| Compound | Symmetry | System | observed | Theory | Remark | Volume per atom [Å³/atom] |
|---|---|---|---|---|---|---|
| PtBaTeS6 | P-31c, No. 163 | - | - | PBEsol | - | 25.9 |
| InNiPtMg | F-43m, No. 216 | external pressure of 4 GPa | - | PET-OMat-S (machine-learned potential) | - | 15.6 |
| PdRu3Sc4 | P4/mmm, No. 123 | - | - | PET-MAD-S 1.6 (machine-learned potential) | - | 16.6 |
| K2PtBr6 | P4/mnc | +2.25% biaxial strain in the (001) plane | unstrained K2PtBr6 (Fm-3m): volume 30.80 Å³/atom (diffraction) | PBEsol | - | 30.2 |
| C16H11IO | P1, No. 1 | external pressure of 1 GPa | - | PET-OMAD-S+D3(BJ) (machine-learned potential) | - | 9.4 |
| Cd2Ru3O8 | C2/m | - | - | MACE-MPA-0 (machine-learned potential) | - | 12.6 |
| ferrous selenate | Cmcm, No. 63 | - | - | HISS | not the ground state; doubtful: it relaxed to a cell whose proportions differ from the given one's by over 8% | 11.2 |
| C4O2Se4 | P21/c, No. 14 | - | - | r²SCAN+D3(BJ) | - | 19.0 |
| Al2Cu4Co | R-3m, No. 166 | - | - | PBEsol | - | 12.1 |
| In9Ir2Sr | P6/mmm, No. 191 | biaxial ε∥ = +1.2%, (11-20) plane | - | PBEsol | - | 24.3 |
| GaY3Mg2 | P-3m1, No. 164 | - | - | r2SCAN | - | 25.6 |
| SnHf2S4Te2 | P3m1, No. 156 | biaxial ε∥ = -1.6%, (0001) plane | - | r²SCAN+D3(BJ) | - | 24.7 |
| ordered TiNiGe0.25Si0.75 | Pm, No. 6 | +1% uniaxial strain parallel to [100] | - | PBEsol | - | 13.0 |
| ordered ZnS0.25Te0.75 | P3m1, No. 156 | - | - | vdW-DF-cx | - | 26.1 |
| oxygen | Cmcm, No. 63 | initialized in the P-1 phase | - | rVV10 | doubtful | 11.7 |
| ordered NaTaSe1.5S0.5 | P3m1, No. 156 | - | - | PET-OMat-S (machine-learned potential) | - | 20.0 |
| FeLiI4 | P2/m, No. 10 | collinear AFM, moments changing sign from one (001) plane to the next | - | rev-vdW-DF2 | - | 30.8 |
| TiCu2SeTe2 | Cmc21, No. 36 | -1.5% uniaxial strain parallel to [010] | - | PBEsol | - | 20.3 |
| VKN2 | Fd-3m, No. 227 | - | - | r²SCAN+SOC | - | 17.3 |
| LaSi4C4 | P-6m2, No. 187 | - | - | PBEsol | - | 18.1 |
| Al4FeLa | Pmma, No. 51 | - | - | PET-OMat-S (machine-learned potential) | - | 18.4 |
| magnesium thioindate | I422, No. 97 | external pressure of 4 GPa | MgIn2S4 (Fd-3m) at ambient pressure: volume 21.80 Å³/atom (diffraction) | r2SCAN | - | 21.2 |
| Pt6Ba2Si | C2/m, No. 12 | - | - | PBEsol | - | 19.2 |
| Gd3CdO | R-3m, No. 166 | - | - | PBEsol | - | 21.7 |
| Cu3Ni2 | Immm, No. 71 | biaxial ε∥ = +2%, (100) plane | - | MACE-MPA-0 (machine-learned potential) | - | 11.8 |
| C26H10F2N4S2 | P-1, No. 2 | external pressure of 2 GPa | C26H10F2N4S2 (P-1) at ambient pressure: volume 11.63 Å³/atom (298 K, diffraction) | r²SCAN+D3(BJ) | doubtful: the cell isn't fully relaxed | 9.9 |
| W7Ti2 | P-3m1, No. 164 | +3.6% uniaxial strain parallel to [1-100] | - | EAM (force field) | - | 16.6 |
| MgCaOS | P63mc, No. 186 | - | - | MACE-MPA-0 (machine-learned potential) | - | 18.4 |
| Pb4SbAsBr2 | I-4m2 | +1.5% biaxial strain in the (001) plane | - | r2SCAN | - | 33.6 |
| γ-SnCu3 | Fm-3m, No. 225 | - | SnCu3 (Cmcm): volume 14.27 Å³/atom (293 K, diffraction) | r2SCAN | - | 14.1 |
| hafnium triselenide | Cmcm, No. 63 | biaxial ε∥ = +0.5%, (010) plane | - | HSE06+D3 | - | 24.2 |
| PbAg2GeO4 | I222 | at 16 GPa | - | SCAN | - | 13.0 |